First-principles data

* α-IrNa<sub>2</sub>O<sub>3</sub>: DFT (LDA) lattice constant a 5.399 Å, lattice constant b 9.305 Å, lattice constant c 5.448 Å, cell angle β 109.62 degrees [measured: a = 5.427, b = 9.395, c = 5.614 Å (monoclinic honeycomb, single crystal, x-ray diffraction, on the paper's own axes)]
* wurtz-kesterite Li<sub>2</sub>Se<sub>4</sub>SnZn: RPBE energy of formation -0.79 eV per atom